compound & symmetry & case & functional & remark & result & experiment \\
\hline
AlInN$_{5}$Sc$_{3}$ & Cm, no. 8 & - & r²SCAN & - & mean distance from In to its 6 nearest neighbours 2.294 Å; mean distance from Al to its 6 nearest neighbours 2.149 Å & - \\
HZO (HfZrO$_{4}$) & Pc, no. 7 & (010) face, 5.0-Å-thick slab & PBE+rVV10L & - & electron affinity 3.8 eV & - \\
Al$_{6}$AsP$_{2}$Sb$_{3}$ & P31m, no. 157 & - & GGA-PBE & doubtful: the gap is so narrow that the bands may be inverted & electron effective mass 0.13 m_e & - \\
OsSSb & P2$_{1}$/c, no. 14 & - & GGA-PBE & - & calculated band gap 1.2 eV & band gap 1.2 eV (powder, 300 K, handbook value) \\
Hf2TiS6 & C2/m & - & PBE+D3(BJ) & - & volume 20 Å³/atom & - \\
BaGaO$_{6}$SrV & F-43m, no. 216 & - & GGA-PBEsol & doubtful: the cell and its end members may not have kept one structure & energy of mixing from Ba2GaVO6 and Sr2GaVO6 in the Fm-3m structure 8.766 meV/atom & - \\
Mg$_{2}$SSe & R3m, no. 160 & neutral point defect O$_{\mathrm{i}}$, relative to the pure elements, supercell of 32 atoms & DFT-LDA & doubtful: it includes the strain energy of another functional's geometry & formation energy -1.3 eV & - \\
As$_{2}$Cs$_{4}$PSb$_{3}$ & Cm, no. 8 & - & GGA-PBE & - & density 3.822 g/cm³; mean distance to the nearest neighbour 3.031 Å; lattice constant a 10.05 Å; lattice constant b 11.09 Å; lattice constant c 9.768 Å; β of the conventional cell 120.7 ° & - \\
C$_{5}$GeSn$_{6}$ & P3m1, no. 156 & point defect As$_{\mathrm{C}}$ (site 5 of 5), 1 in every 15 substituted & r²SCAN+rVV10 & - & lattice constant a 3.690 Å; lattice constant c 18.64 Å; mean distance from the doped site to its 4 nearest neighbours 2.591 Å; change in volume per atom 3.873 % & - \\
CrN$_{2}$Ti & R-3m, no. 166 & point defect Ta$_{\mathrm{Ti}}$, 1 in every 7 substituted & r²SCAN & - & density of states within about 0.4 eV of the Fermi level 0.279 states/eV per atom; spin polarisation near the Fermi level -49.69 %; net spin moment of the cell 13.46 μB; largest spin moment on one atom 2.212 μB & - \\
aluminum nitride (AlN) & F-43m, no. 216 & (110) face, 4.6-Å-thick slab & HSE06@PBE & - & electron affinity 3.2 eV & AlN (phase not stated): electron affinity 1.9 eV (clean surface, approximate) \\
InSb & Pmmn & - & optB86b-vdW & - & density of states within about 0.2 eV of the Fermi level 0.618 states/eV per atom; mean Fermi velocity 8.079 10⁵ m/s & - \\
arsenic tritelluride (As$_{2}$Te$_{3}$) & C2/m, no. 12 & two-dimensional structure, thickness 1 layer & HSE & - & calculated smallest direct gap 1.203 eV & bulk As2Te3 (monoclinic, C2/m): band gap 1.0 eV (0 K) \\
cubic SrTiO3 & Pm-3m & La substituting for Sr, 14.3% La & GGA-PBE & - & lattice constant a 3.941 Å; mean distance from the doped site to its 12 nearest neighbours 2.741 Å; change in volume per atom 0.212 % & - \\
Co$_{4}$Ge$_{4}$HfZr & Cmmm, no. 65 & - & GGA-PBEsol & - & volume 14 Å³/atom & - \\
HgMgTe$_{3}$Zn & Imm2, no. 44 & (100) face, 8.9-Å-thick slab & HSE06@PBE & - & calculated smallest direct gap 2.077 eV & - \\
Li$_{2}$NbO$_{6}$Ta & R-3, no. 148 & (11-20) face, 5.2-Å-thick slab & GGA-PBEsol & - & electron affinity 3.6 eV & - \\
CMnNb & Pnc2, no. 30 & point defect B$_{\mathrm{C}}$ (next to 2 Mn and 4 Nb), 1 in every 8 substituted & GGA-PBEsol & - & density of states within about 0.4 eV of the Fermi level 0.719 states/eV per atom; spin polarisation near the Fermi level 15.26 %; net spin moment of the cell 9.89 μB; largest spin moment on one atom 1.543 μB & - \\
AlO$_{3}$Ti & R3c, no. 161 & - & DFT-LDA & - & density of states within about 0.4 eV of the Fermi level 0.534 states/eV per atom; spin polarisation near the Fermi level 76.62 %; largest spin moment on one atom 0.670 μB & - \\
Fe$_{2}$NiPt & Pmmm, no. 47 & (110) face, 4.3-Å-thick slab & GGA-PBE & - & surface energy 1.8 J/m2 & - \\
Al$_{4}$AuCu & Cmme, no. 67 & - & GGA-PBE & doubtful & density of states within about 0.4 eV of the Fermi level 0.343 states/eV per atom & - \\
Al$_{3}$InN$_{4}$ & P-43m, no. 215 & neutral point defect N$_{\mathrm{i}}$, cell size N$_{atoms}$ = 32 & revPBE+D3(BJ) & - & calculated gap between filled and empty levels 0.850 eV & - \\
Ge$_{2}$NiPd & Pmn2$_{1}$, no. 31 & (100) face, 14.3-Å-thick slab & GGA-PBE & - & mean distance to the nearest neighbour 2.414 Å; distance between the film's outermost nuclei 12.41 Å; shortest distance between two atoms 2.308 Å & - \\
Ir2NiSi6 & Immm & (100) surface, 3.9 Å film & DFT-LDA & - & density of states within about 0.2 eV of the Fermi level 0.537 states/eV per atom & - \\
MoReS4 & Pmma & sheet, 1 layer & PBE+D3(BJ) & - & work function 4.5 eV & - \\
3R-molybdenum disulphide & R3m, no. 160 & two-dimensional structure, thickness 1 layer & PBE+D2 & - & electron affinity 4.1 eV & MoS2 (P63/mmc): electron affinity 4 eV \\
zinc-blende cadmium telluride & - & (110) face, 4.7-Å-thick slab & PET-OMat-S+D3(BJ) (machine-learned potential) & - & surface energy 0.3 J/m2 & - \\
Cd$_{2}$MgSe$_{3}$ & I-4m2, no. 119 & (100) face, 4.3-Å-thick slab & GGA-PBEsol & - & calculated smallest direct gap 2.151 eV & - \\
NbSnPtS6 & - & sheet & GGA-PBEsol & - & density of states within about 0.4 eV of the Fermi level 0.335 states/eV per atom & - \\
C$_{2}$SiTa & P6$_{3}$mc, no. 186 & (11-20) face, 6.4-Å-thick slab & RPBE & - & work function 3.8 eV & - \\
L12 Fe$_{3}$Pt & - & (111) face, 4.3-Å-thick slab & GGA-PBE & - & mean distance to the nearest neighbour 2.605 Å; distance between the film's outermost nuclei 2.174 Å; shortest distance between two atoms 2.592 Å & - \\
Cd$_{4}$HgS$_{5}$ & I-4m2, no. 119 & - & GGA-PBE & - & formation energy -0.5 eV/atom & - \\